compound	space group	case	method	remark	result	expt.
ordered Ge0.1875Si0.8125	Cm, #8	+0.8% isotropic strain within the (001) plane	GGA-PBEsol	-	computed direct gap E_g,dir 0.747 eV	-
HfVTi2O8	Cmm2, #35	-	GGA-PBEsol	doubtful: the average over energy may be far from the value at the Fermi level itself, and can even change the other way	density of states N(E) averaged over approximately E_F ± 0.4 eV 0.283 states/eV per atom; spin polarisation of the electronic states near the Fermi level 91.65 %	-
Hf3VB4	Pm, #6	-	GGA-PBE	-	D_calc 10.80 g cm⁻³; nearest-neighbor distance averaged over all atoms 2.132 Å; a-axis length 4.834 Å; cell length b 3.153 Å; cell length c 6.354 Å; lattice parameter β (conventional cell) 91.62 °	-
Ca2PbSnO6	P4/mmm, #123	-	SevenNet-l3i5 (machine-learned potential)	-	enthalpy of formation -1.75 eV per atom	-
rocksalt stannous telluride	Fm-3m, #225	-	GGA-PBEsol	without LO-TO splitting	maximum zone-center phonon frequency (no LO-TO splitting) 34 cm^-1	zone-centre TO phonon 25.8 cm⁻¹ (rock salt, 4 K)
niobium(IV) oxide	P42/mnm, #136	with the lattice vectors of VO2	r²SCAN	-	density of states N(E) averaged over approximately E_F ± 0.2 eV 0.470 states/eV per atom	-
AuAg9InSn	P4mm, #99	-	GGA-PBE	-	enthalpy of formation -0.02 eV per atom	-
Janus SnSSe	P3m1, #156	-	LDA	-	atomic volume 23.0 Å3/atom	-
Li2Cr3VO8	C2/m, #12	-	r²SCAN	-	total magnetic moment per atom 0.21 μB/atom	-
ordered PbS0.5Se0.5	R-3m, #166	-	GGA-PBEsol	-	atomic volume 27.0 Å3/atom	-
cubic CsPbBr3	Pm-3m	-	RPBE	-	ν (Hill average) 0.296; polycrystalline P-wave velocity 2.470 km/s; polycrystalline transverse sound velocity 1.329 km/s; elastic-constant Debye temperature T_D 123.0 K	-
CdZn2O3	Cmc21, #36	+1% isotropic strain within the (001) plane	GGA-PBE	-	a-axis length 3.413 Å; cell length b 18.01 Å; cell length c 5.436 Å; D_calc 5.788 g cm⁻³; nearest-neighbor distance averaged over all atoms 2.041 Å; shortest O–neighbor distance in the first coordination shell 1.987 Å	-
ordered In0.25Al0.75P	R3m, #160	+1.5% isotropic strain within the (10-10) plane	GFN1-xTB (tight binding)	-	strain-induced change in total energy 3.990 meV/atom; avg. in-plane stress (+ = tension) 1.852 GPa	-
SrMnBi2	I-4m2	+2.25% uniaxial strain along [110]	B3LYP	-	maximum site-projected spin moment 4.156 μB	SrMnBi2 (I4/mmm): ordered moment 3.75 μB (for Mn, at 10 K, by neutron diffraction, on a single crystal)
La4Mn3FeSi4	Pmm2, #25	ε_biax = +3% in the (001) plane, all other strains zero	LAK	-	density of states N(E) averaged over approximately E_F ± 0.4 eV 0.782 states/eV per atom; spin polarisation of the electronic states near the Fermi level -33.79 %; maximum site-projected spin moment 3.360 μB	-
ordered GaTe0.5Se0.5	-	isolated sheet, +2% in-plane uniaxial strain perpendicular to the shortest lattice vector, other dimensions fixed	HSE06@PBE	doubtful	conduction band minimum below the vacuum level 4.10 eV	-
silicon(IV) oxide	C2, #5	-	GGA-PBEsol	-	shortest O–neighbor distance in the first coordination shell 1.611 Å; longest O bond length in the first coordination shell 1.643 Å	-
MoIrCuAl6	I4mm, #107	-	PET-OMat-S (machine-learned potential)	-	atomic volume 17.3 Å3/atom	-
ZrSiC2	P3m1, #156	ordering with P3m1 symmetry, 25% of pairs unlike	MACE-MPA-0 (machine-learned potential)	-	total energy with respect to the P63mc-ordered phase -148.3 meV/atom	-
SiGe	Pmma	-	GFN1-xTB (tight binding)	without LO-TO splitting	maximum zone-center phonon frequency (no LO-TO splitting) 434 cm^-1	Si0.5Ge0.5 (diamond-type random alloy, Fd-3m): highest zone-centre phonon 490 cm⁻¹ (film, 300 K, Raman scattering)
PdPtSe2	P-3m1	-	GGA-PBE	-	atomic volume 19.2 Å3/atom	-
ordered In0.5Ga0.5Sb	Cm, #8	+1.2% isotropic strain within the (100) plane	GGA-PBEsol	-	strain-induced change in total energy 2.574 meV/atom; avg. in-plane stress (+ = tension) 1.130 GPa	-
4H-zinc monosulfide	-	-0.8% isotropic strain within the (0001) plane	Stillinger-Weber (force field)	-	strain-induced change in total energy 0.887 meV/atom; avg. in-plane stress (+ = tension) -0.941 GPa	-
ordered Cd0.5Zn0.5Se0.75Te0.25	Pm, #6	-	GGA-PBEsol	-	direction-averaged hole mass m_h (harmonic mean) 0.188 m_0	-
TiHfCN	R3m, #160	-	GGA-PBE	-	atomic volume 11.0 Å3/atom	-
Ce2BiO2	I4/mmm, #139	+1.5% isotropic strain within the (100) plane	PET-OMat-S (machine-learned potential)	-	atomic volume 21.7 Å3/atom	unstrained Ce2BiO2 (I4/mmm): volume 22.35 Å³/atom (diffraction)
Sr2NiWO6	I4/m	-	r²SCAN	-	total magnetic moment per atom 0.00 μB/atom	-
Au2Cu2BiSb	I4mm, #107	-	PET-OMat-S (machine-learned potential)	-	atomic volume 19.8 Å3/atom	-
half-Heusler MnPdSb	F-43m	spins ferromagnetic	LDA	-	enthalpy of formation -0.06 eV per atom	-
Hf3WCN3	P4mm, #99	-	PET-OMAD-S (machine-learned potential)	-	lowest zone-centre optic mode frequency (negative when imaginary) 67.36 cm^-1	-
ScZrRu3Ni3	P-4m2, #115	P = 7.5 GPa	LDA	-	atomic volume 12.9 Å3/atom	-
TaNbO5	P1, #1	ordering with P1 symmetry, 33% of pairs unlike	MACE-MPA-0 (machine-learned potential)	-	atomic volume 14.5 Å3/atom	-